DFT results

VASP (r2SCAN) run on GaP (dopant: Mg, doping level: 1×10¹³/cm³, strain: +0.6%) (remark: the next with an even envelope) finished: level spacing ΔE (ground to next level) = 33.3 meV
r2SCAN+rVV10 run on hexagonal Mo1 N4 Si2 (#194) finished: volume per atom = 10.2 Å^3/atom
r²SCAN run on tetragonal Au1 Th2 (#140), (211)-oriented surface finished: work function φ = 3.46 eV
Our DFT code (PBEsol) run on WS2: monolayer WS2 with 3 S removed, structure d1039d finished: energy relative to the starting structure = 2.18 eV
r²SCAN run on Ir5Ga4Sn (P4/mmm) finished: volume per atom = 14.5 Å^3/atom
PBEsol against the same mixture run on orthorhombic Ir2 Si1 (#62), compare: mixture finished: PBEsol decomposition energy ΔE_decomp (compound minus competing-phase mixture) = 32 meV per atom
r²SCAN run on melilite-type Sr2ZnGe2O7 finished: magnetization M = 0.00 μ_B/atom
vdW-DF3-opt2 run on TlAc2I2 (R-3m) finished: density = 7.22 g/cm³, E_compound − E_competing phases = 54 meV per atom, D(EF) = 0.50 per eV per atom
optB86b-vdW run on trigonal Nb1 Se1 Te1 (#156) finished: density = 6.92 g/cm³, E_compound − E_competing phases = 49 meV per atom, D(EF) = 0.74 per eV per atom
r²SCAN run on KLaTi2O6 (Cmcm) finished: area-weighted mean surface energy from the Wulff construction = 0.46 J/m2, area fraction of the dominant facet family in the Wulff shape = 69 %, particle flatness (Wulff model) = 4.06, particle elongation (Gibbs–Wulff construction) = 1.08, sphericity of the equilibrium crystal shape = 0.65, formation energy of a 5 nm nanoparticle = -3.237 eV/atom
r2SCAN+rVV10 run on orthorhombic Ba5 O11 Te2 (#71) finished: density = 6.24 g/cm³, E_compound − E_competing phases = 48 meV per atom, cohesive energy (E_coh) = 5.08 eV/atom
r2SCAN+rVV10 run on cubic Li1 Mg1 Pt1 Sn1 (#216) finished: volume per atom = 16.5 Å^3/atom; vs expt.: volume = 16.36 Å³/atom (diffraction)
r²SCAN run on F|Si3|CH3 at −2.2% strain with 16.5×10¹² holes per cm² finished: energy-gap Stark shift = 20 meV
r2SCAN+rVV10 run on tetragonal P1 Se1 Th1 (#129) finished: volume per atom = 23.2 Å^3/atom
Our DFT code (r2SCAN) run on CdTe, doped with 10^17 cm⁻³ P, grown at 800 °C with anion share 0 and 10^0 bar of hydrogen finished: log10 of the free hole concentration p in cm⁻³ = 16.97, supersaturation Δμ = -1.01 eV
r2SCAN+rVV10 run on rhombohedral Cd1 Hg1 O2 (#166) finished: density = 8.88 g/cm³, E_compound − E_competing phases = 9 meV per atom, cohesive energy (E_coh) = 2.83 eV/atom
r2SCAN+rVV10 run on trigonal K3 Rb1 S4 (#164) finished: density = 2.26 g/cm³, E_compound − E_competing phases = 6 meV per atom, cohesive energy (E_coh) = 3.10 eV/atom
r²SCAN run on tetragonal Ru1 Si4 Ti3 Y4 (#111) finished: density = 4.96 g/cm³, E_compound − E_competing phases = 51 meV per atom, cohesive energy (E_coh) = 5.39 eV/atom
LDA run on rhombohedral Al1 Ba3 F5 Sn1 (#166) finished: volume per atom = 20.8 Å^3/atom
VASP (RPBE) run on +1.8% strained Os(0001) at 10000 Pa and 280 °C (remark: counted from water less hydrogen) finished: O adsorbate energy = -0.06 eV
a learned potential, which relaxed it where DFT didn't run on rhombohedral As1 Rh1 Te1 (#166) finished: volume after relaxation with a machine-learning potential only = 21.21 Å^3/atom, formation energy from geometry optimization with a machine learning interatomic potential alone = -0.344 eV/atom, energy above the convex hull after relaxation with a machine-learned potential alone = 247 meV per atom
r²SCAN run on tetragonal Al4 Ba1 Pt3 (#123) finished: E_f = -0.98 eV/atom
r²SCAN run on trigonal Ba4 Ga1 Ir3 (#164), (10-10)-oriented surface finished: specific surface energy = 0.52 J/m2
HSE06+D3 run on trigonal Bi2 F36 Hg5 Si4 (#164) finished: calculated smallest direct band-gap energy Eg,dir = 3.73 eV, density = 5.57 g/cm³, E_compound − E_competing phases = 87 meV per atom